{"compound": "TaCo2", "space_group": "#141", "method": "DFT-PBEsol", "heat of formation [eV atom⁻¹]": -0.26}
{"compound": "Ba2C2Br", "space_group": "#15", "method": "SevenNet-0 (machine-learned potential)", "remark": "doubtful: it relaxed to a cell whose proportions differ from the given one's by over 8%", "VRH shear modulus G [GPa]": 12.34, "polycrystalline Young's modulus (Hill) [GPa]": 33.22, "Hill-averaged Poisson ratio": 0.346, "longitudinal wave velocity of the polycrystalline aggregate [km s⁻¹]": 3.537, "transverse sound velocity vt of the polycrystalline aggregate [km s⁻¹]": 1.717, "Debye temperature from elastic constants [K]": 184.8}
{"compound": "ZnIn5", "space_group": "Cmmm", "method": "DFT (LDA)", "N(E) within ~0.2 eV of EF [states/eV per atom]": 0.450}
{"compound": "TiV5Mo2", "space_group": "#139", "method": "r²SCAN-L", "N(E) within ~0.2 eV of EF [states/eV per atom]": 1.590}
{"compound": "Nb15Sn", "space_group": "Pm-3m", "method": "DFT (r2SCAN)", "heat of formation [eV atom⁻¹]": -0.04}
{"compound": "Cu3NbSe4", "space_group": "#121", "method": "hybrid DFT (HSE06)", "calculated smallest valence-to-conduction band gap at the same k-point [eV]": 1.249, "experiment": "Cu3NbSe4 (P-43m): smallest direct gap 2.45 eV (powder, optical absorption)"}
{"compound": "Ga2SbP3", "space_group": "P3m1", "method": "MACE-MPA-0 (machine-learned potential)", "V/N [Å³/atom]": 24.6}
{"compound": "Ru9Ni", "space_group": "#187", "system": "under biaxial strain of -2.4% in the (0001) plane", "method": "DFT (r2SCAN)", "strain perpendicular to the (0001) plane [%]": 1.386}